Simulation summary

| Crystal | Symmetry | System | Method | Result | measured |
|---|---|---|---|---|---|
| V6IrAu | Pm-3 | neutral Au vacancy, 32-atom cell | DFT-PBEsol | density of states within about 0.4 eV of the Fermi level 1.121 states/eV per atom | - |
| PrB4 (praseodymium tetraboride) | P4/mbm | - | DFT-HSE06 | net moment 0.41 μB per atom | saturation moment per atom = 0.42 μB (magnetization) |